Calculated properties

[r2SCAN] Ba3Sr2F10 (R-3m): cell volume per atom = 18 Å^3/atom
[r2SCAN] triclinic W9O25Cl4 (No. 2): cell volume per atom = 22 Å^3/atom
[r²SCAN+U] Zn4FeScO7 (R3m): cell volume per atom = 12 Å^3/atom
[r2SCAN] ScMgB (P-3m1): cell volume per atom = 17 Å^3/atom
[r2SCAN] rhombohedral SrPb2TeO6 (No. 148): cell volume per atom = 15 Å^3/atom
[r2SCAN] hexagonal Na2CdPb (No. 194): cell volume per atom = 29 Å^3/atom; vs experiment: Na2CdPb (F-43m): volume 25.22 Å³/atom (diffraction)
[r2SCAN] rhombohedral EuSiF6 (No. 148): cell volume per atom = 14 Å^3/atom
[r²SCAN+rVV10] hexagonal LiRaAs (No. 194): cell volume per atom = 29 Å^3/atom